r²SCAN gives ScNb3Zr2 intermetallic (P-62m) a density of states within about 0.2 eV of the Fermi level of 1.178 states/eV per atom.
r2SCAN+D3(BJ) gives Pt5Al (P-62m) a density of states within about 0.2 eV of the Fermi level of 0.865 states/eV per atom.
HSE predicts that Lu2AsTe (R3m) has a density of states within about 0.2 eV of the Fermi level of 0.395 states/eV per atom and a mean Fermi velocity of 4.930 10⁵ m/s.
DFT-LDA gives MgFeNi2C (P4/mmm) (-0.5% uniaxial strain along [100]) a density of states within about 0.2 eV of the Fermi level of 0.620 states/eV per atom and a largest spin moment on one atom of 0.000 μB.
HSE predicts that NbIr4 (I4/m) has a density of states within about 0.2 eV of the Fermi level of 0.567 states/eV per atom, a shear modulus (Hill average) of 199.3 GPa, a Young's modulus (Hill average) of 502.1 GPa, an elastic constant C11 of 590.5 GPa, an elastic constant C12 of 203.0 GPa and an elastic constant C13 of 251.8 GPa.
WC gives Nb2CSb (R-3m) a density of states within about 0.2 eV of the Fermi level of 0.708 states/eV per atom and a mean Fermi velocity of 4.149 10⁵ m/s.
DFT-LDA predicts that NiTi intermetallic (P21/m) (+2% [100] uniaxial strain) has a density of states within about 0.2 eV of the Fermi level of 0.780 states/eV per atom and a mean Fermi velocity of 2.259 10⁵ m/s.
AM05 predicts that BaSi2 (P6/mmm) (-1% uniaxial strain along [11-20]) has a density of states within about 0.2 eV of the Fermi level of 0.581 states/eV per atom, a mean Fermi velocity of 5.527 10⁵ m/s, an energy relative to the unstrained cell of 0.291 meV/atom and a uniaxial stress, positive in tension of -0.495 GPa.
SCAN predicts that CdPdAu6 intermetallic (I4/mmm) (remark: doubtful) has a density of states within about 0.2 eV of the Fermi level of 0.301 states/eV per atom.
r²SCAN predicts that SrCuZn2In intermetallic (Imm2) (constrained to the SrAgZn2In lattice) has a density of states within about 0.2 eV of the Fermi level of 0.532 states/eV per atom, a Drude plasma energy (mean over directions) of 5.969 eV and a resistivity times mean free path, ρλ (mean over directions) of 11.35 10⁻¹⁶ Ω m².
HSE03 predicts that the titanium tungsten carbide TiWC2 (R3m) has a density of states within about 0.2 eV of the Fermi level of 0.040 states/eV per atom.
rMS-RPBEl predicts that PtAu2Cu4 intermetallic (I4/mmm) has a density of states within about 0.2 eV of the Fermi level of 0.333 states/eV per atom.
r2SCAN+SOC predicts that Pt5Au intermetallic (P4/mmm) has a density of states within about 0.2 eV of the Fermi level of 1.228 states/eV per atom.
r²SCAN gives La2Ag3Al (Cm) a density of states within about 0.2 eV of the Fermi level of 0.700 states/eV per atom, a Drude plasma energy (mean over directions) of 2.827 eV and a resistivity times mean free path, ρλ (mean over directions) of 24.05 10⁻¹⁶ Ω m².
r²SCAN predicts that ZnPtAl5 intermetallic (P4/mmm) has a density of states within about 0.2 eV of the Fermi level of 0.358 states/eV per atom.
GGA-PBEsol predicts that AlZr2Au3 intermetallic (P4/mmm) (remark: doubtful) has a density of states within about 0.2 eV of the Fermi level of 0.724 states/eV per atom, a Drude plasma energy (along c) of 4.831 eV and a resistivity times mean free path, ρλ (along c) of 15.18 10⁻¹⁶ Ω m².
LDA (VWN) predicts that hexagonal ZrO (P-62m) (+5.4% shear strain between [0001] and [1-100]) has a density of states within about 0.2 eV of the Fermi level of 0.072 states/eV per atom.
r2SCAN+SOC gives Pd3Cu2In (P-6m2) a density of states within about 0.2 eV of the Fermi level of 0.893 states/eV per atom.
rev-vdW-DF2 gives ordered TiS1.5Se0.5 (Pm) a density of states within about 0.2 eV of the Fermi level of 0.208 states/eV per atom.
r²SCAN gives the magnesium iridium antimonide Mg2Ir3Sb (P-3m1) (remark: doubtful: the average over energy may be far from the value at the Fermi level itself, and can even change the other way) a density of states within about 0.2 eV of the Fermi level of 0.454 states/eV per atom.
HISS predicts that the yttrium zinc silicide YZnSi (I41md) has a density of states within about 0.2 eV of the Fermi level of 0.317 states/eV per atom, a shear modulus (Hill average) of 72.09 GPa, a Young's modulus (Hill average) of 172.1 GPa, an elastic constant C11 of 184.4 GPa, an elastic constant C12 of 39.67 GPa and an elastic constant C13 of 44.55 GPa.
SCAN predicts that Fe3Ga intermetallic (Immm) (-1% [010] uniaxial strain) has a density of states within about 0.2 eV of the Fermi level of 0.499 states/eV per atom, a mean Fermi velocity of 4.477 10⁵ m/s, a spin polarisation near the Fermi level of -36.33 % and a largest spin moment on one atom of 2.631 μB. In the lab, unstrained Fe3Ga (Fm-3m) shows an ordered moment of 2.5 μB (for Fe).
r2SCAN+D3(BJ) gives the titanium tin platinum selenide TiSnPtSe6 (P3m1) (biaxial ε∥ = +2.4%, (0001) plane) a density of states within about 0.2 eV of the Fermi level of 0.203 states/eV per atom, an energy relative to the unstrained cell of 11.99 meV/atom and a mean in-plane stress, positive in tension of 3.340 GPa.
HSE gives ZrCuGeSi (P4/nmm) a density of states within about 0.2 eV of the Fermi level of 0.323 states/eV per atom, a shear modulus (Hill average) of 88.40 GPa, a Young's modulus (Hill average) of 216.4 GPa, an elastic constant C11 of 228.3 GPa, an elastic constant C12 of 86.20 GPa and an elastic constant C13 of 88.43 GPa.
GGA-PBEsol predicts that Co2NiAl3 (C2/m) has a density of states within about 0.2 eV of the Fermi level of 0.460 states/eV per atom, a shear modulus (Hill average) of 94.39 GPa, a Young's modulus (Hill average) of 239.3 GPa, a Poisson's ratio (Hill average) of 0.268, a longitudinal speed of sound in a polycrystal of 7.016 km/s and a transverse speed of sound in a polycrystal of 3.953 km/s.
AM05 gives Mn2W intermetallic (C2/m) a density of states within about 0.2 eV of the Fermi level of 1.110 states/eV per atom, a spin polarisation near the Fermi level of 46.84 % and a largest spin moment on one atom of 1.824 μB.
GGA-PBEsol gives Ti2Ag intermetallic (I4/mmm) (-2% [100] uniaxial strain) a density of states within about 0.2 eV of the Fermi level of 0.805 states/eV per atom, a mean Fermi velocity of 3.095 10⁵ m/s, an energy relative to the unstrained cell of 2.275 meV/atom and a uniaxial stress, positive in tension of -2.169 GPa.
rev-vdW-DF2 predicts that Pt2CuGa2 intermetallic (P-3m1) has a density of states within about 0.2 eV of the Fermi level of 0.373 states/eV per atom.
GGA-PBEsol gives rock-salt ZrC (Fm-3m) (+3% biaxial strain in the (110) plane, other dimensions held) a density of states within about 0.2 eV of the Fermi level of 0.158 states/eV per atom, a mean Fermi velocity of 5.412 10⁵ m/s, an energy relative to the unstrained cell of 38.86 meV/atom and a mean in-plane stress, positive in tension of 15.24 GPa.
r²SCAN predicts that FeCo2In4 intermetallic (I4/mmm) has a density of states within about 0.2 eV of the Fermi level of 0.620 states/eV per atom, a spin polarisation near the Fermi level of -46.51 % and a largest spin moment on one atom of 2.501 μB.
HSE12s predicts that the magnesium germanide Mg2Ge (P4/nmm) has a density of states within about 0.2 eV of the Fermi level of 0.228 states/eV per atom.
r²SCAN predicts that Ti3Mo intermetallic (Immm) (constrained to the V3Mo lattice) has a density of states within about 0.2 eV of the Fermi level of 1.179 states/eV per atom, a mean Fermi velocity of 3.354 10⁵ m/s, a Drude plasma energy (mean over directions) of 5.884 eV and a resistivity times mean free path, ρλ (mean over directions) of 5.917 10⁻¹⁶ Ω m².